First-principles data

compound & symmetry & case & theory & remark & result & measured \\
\hline
C9H11NO3 & P1 & - & HSE06+D3 & - & atomic volume 9.0 Å3/atom & volume 9.32 Å³/atom (173 K, diffraction) \\
Pd7Ni & Fm-3m & spins ferromagnetic & mBEEF & doubtful: it includes the strain energy of another functional's geometry & ΔEf 0.00 eV per atom & - \\